Simulation summary

W2Mo2Se7Te (Pm, No. 6), neutral missing Se atom (v_Se) (site 6 of 7), 24-atom simulation cell by rev-vdW-DF2 → average outward relaxation of the first-neighbor shell around the defect -0.058 Å, displacement d_max of the most displaced host atom 0.138 Å
ordered CdSe0.5Te0.5(11-20) slab (R3m, No. 160), 6.7 Å thick film by PBE+D3 (remark: doubtful: it includes the strain energy of another functional's geometry) → specific surface energy 0.41 J m⁻²
AlB2-type MoB2 by PET-MAD-S 1.6 (machine-learned potential) → formation energy from the elements -0.28 eV atom⁻¹ [lab value: formation enthalpy = -96.2 kJ/mol (hexagonal, 298 K)]
NiCu, (001) slab, approx. thickness: 8 Å, orientation: {311} (parent cubic basis), substitution: Mn for outermost Cu by DFT (LDA) → average DOS within approximately ±0.2 eV of the Fermi level 1.129 states/eV per atom, DOS spin polarization near EF 0.53 %, max. atomic spin moment ms 3.071 μ_B
NbC (I4/mmm), N substituting for C, under +1.6% of biaxial strain in the (001) plane, 1 in 16 by LAK → average DOS within approximately ±0.4 eV of the Fermi level 0.341 states/eV per atom
AlGaO3 (R32, No. 155) by MACE-MPA-0 (machine-learned potential) → formation energy from the elements -2.57 eV atom⁻¹
ordered Hf0.5Ti0.5O2(001) slab (P2_1/c, No. 14), 10.4 Å thick film by DFT-PBE → E_vac − E_CBM 3.93 eV
tetragonal ZrO2 by DFT (r2SCAN) → atomic volume 11.3 A^3/atom [lab value: volume = 11.13 Å³/atom (diffraction)]
tetragonal WO3 (P4/ncc), (100) surface, 7.9 Å film by vdW-DF-cx → E_vac − E_CBM 6.23 eV [lab value: WO3 (P21/c): electron affinity = 6.4 eV]
Hf3TiCN3 (P4mm, No. 99) by DFT-PBE → unit-cell parameter a 3.192 Å, unit-cell parameter c 9.001 Å, crystallographic density Dx 11.54 g/cm^3, mean nearest-neighbour distance 2.192 Å, shortest nearest-neighbor distance 2.140 Å
ordered GaSe0.25S0.75 (P3m1, No. 156), C incorporated on the Ga sublattice (C_Ga) (site 2 of 4), on 1 of 16 sublattice sites by PBE+D3(BJ) → unit-cell parameter a 3.633 Å, unit-cell parameter c 15.38 Å, avg. dopant–NN distance (4 neighbors) 1.977 Å, ΔV_atom/V_atom -2.432 %
NbSTe (R3m, No. 160), 2D sheet, 1 monolayer by PBE+D3(BJ) → cleavage energy Ecl 0.61 J m⁻²
Ti7PtSi8 (Pm), Ga substituting for Si (site 1 of 8), 1 in 16 by DFT-PBE → average DOS within approximately ±0.4 eV of the Fermi level 0.580 states/eV per atom
Zr3CN2 (P-3m1, No. 164) by PET-OMAD-S (machine-learned potential) → bulk elastic modulus 229 GPa
zinc-blende ZnSe (F-43m) by rev-vdW-DF2 (remark: doubtful: it includes the strain energy of another functional's geometry) → formation energy from the elements -0.68 eV atom⁻¹ [lab value: formation enthalpy = -163 kJ/mol (298 K)]
PbSe (Cmcm, No. 63), 2D sheet, 1 monolayer by optB88-vdW → ionization potential 4.73 eV